Calculated properties

SevenNet-0 (machine-learned potential) predicts that ordered Mn3Al0.5Ga0.5C in No. 123 has a G_VRH of 39.87 GPa, a VRH-averaged elastic modulus E of 109.7 GPa, an elastic constant C11 of 247.2 GPa, an elastic constant C12 of 97.81 GPa, an elastic constant C13 of 97.01 GPa and an elastic constant C33 of 247.2 GPa.
DFT-PBEsol gives ordered Hf0.25Zr0.75O2 in No. 111 (under biaxial strain of -2% in the (110) plane) (remark: doubtful) a shortest Hf nearest-neighbour distance of 2.019 angstrom, a maximum first-shell Hf–neighbour separation r_max of 2.039 angstrom and a lattice strain perpendicular to the (110) planes of 1.832 %.
Stillinger-Weber (force field) gives Zn6STe5 in No. 8 (under biaxial strain of +1% in the (010) plane) a volume of 27 Å3/atom.
DFT-PBEsol predicts that ZnMn2Te3 in P-3m1 has a theoretical bandgap of 0.0 eV.
DFT-PBEsol predicts that cubic perovskite CsCaF3 in No. 221 (under +1.12% shear between [110] and [001]) has an elastic strain energy of 0.194 meV per atom and a shear stress τ of 0.262 GPa.
PET-OMAD-S+D3(BJ) (machine-learned potential) gives BaTiO3 in No. 20 a volume of 13 Å3/atom. Experiment gives BaTiO3 (R3m) a volume of 12.84 Å³/atom (diffraction).
PBE0@PBE gives Hf3SnO8 in No. 10 (at 3 gigapascals) a theoretical smallest direct gap of 5.598 eV.
DFT (LDA) gives Cd3HgSe4 in P-43m (remark: doubtful) a G_VRH of 14.18 GPa, a VRH-averaged elastic modulus E of 39.23 GPa, an elastic constant C11 of 66.59 GPa, an elastic constant C12 of 50.75 GPa, an elastic constant C44 of 20.93 GPa and a polycrystalline Poisson's ratio ν (Hill average) of 0.383.
HSE06@PBE predicts that an ultrathin sheet of Si3C5 (+0.8% in-plane biaxial strain) has a theoretical bandgap of 1.7 eV.
DFT-PBE predicts that ordered Sn0.25Si0.75O2 in No. 12 (+1% biaxial strain in (100), no Poisson relaxation) has a CBM effective mass of 0.33 m_e.
DFT-PBE gives CaPbZr2O6 in Pmm2 a formation energy from the elements of -2.9 eV/atom.
DFT-PBEsol predicts that VNbSi4 in No. 12 has a theoretical bandgap of 0.0 eV.
BLYP predicts that In2Ga3AlN6 in No. 8 (under biaxial strain of +1.5% in the (100) plane) has a CBM effective mass of 0.12 m_e.
DFT-PBEsol predicts that BaCuTiO4 in No. 107 (at 4 gigapascals) has a cell parameter a of 3.689 angstrom, a c lattice constant of 12.52 angstrom, a crystallographic density Dx of 6.097 g/cm³, a ⟨dNN⟩ of 2.023 angstrom, a shortest Ti nearest-neighbour distance of 2.014 angstrom and a maximum first-shell Ti–neighbour separation r_max of 2.014 angstrom.
HSE06@PBE predicts that ordered Mo0.5W0.5O3 in No. 38 has a theoretical smallest direct gap of 3.026 eV.
DFT-HSE06 gives ordered PbZr0.5Ti0.5O3 in No. 25 (under biaxial strain of +2.4% in the (010) plane) (remark: doubtful: the step to a band edge, which was taken from another method's bands, may not hold here) a theoretical bandgap of 3.7 eV.
WC predicts that ordered Sn0.5Ge0.5O2 in No. 13 (under biaxial strain of -2% in the (001) plane) has a CBM effective mass of 0.17 m_e.
DFT-PBE predicts that ordered Sc0.5Al0.5YN2 in No. 99 (with the lattice vectors of ScIn2AlN4) has a ⟨dNN⟩ of 2.105 angstrom and an average distance from the Y site to its 6 nearest neighbors of 2.324 angstrom.
DFT (LDA) predicts that SrHfZn2 in No. 123 has a density of states within about 0.2 eV of the Fermi energy of 0.647 states/eV per atom.
DFT-r2SCAN predicts that Ta2NbN3 in P-62m has a density of states within about 0.2 eV of the Fermi energy of 0.107 states/eV per atom.
RPBE gives NbCo3 in No. 221 (with the lattice vectors of NbRu3) a theoretical bandgap of 0.0 eV.
SCAN gives CaNbAsO6 in No. 149 a volume of 13 Å3/atom.
DFT-r2SCAN gives ordered Zr0.25Ti0.75Si0.5Ge0.5 in No. 6 (under biaxial strain of -1.6% in the (010) plane) a maximum first-shell Zr–neighbour separation r_max of 2.930 angstrom and a lattice strain perpendicular to the (010) planes of 1.165 %.
GW (G₀W₀@PBE) predicts that SiC3 in No. 115 (under biaxial strain of +4.5% in the (001) plane) has a theoretical smallest direct gap of 2.563 eV.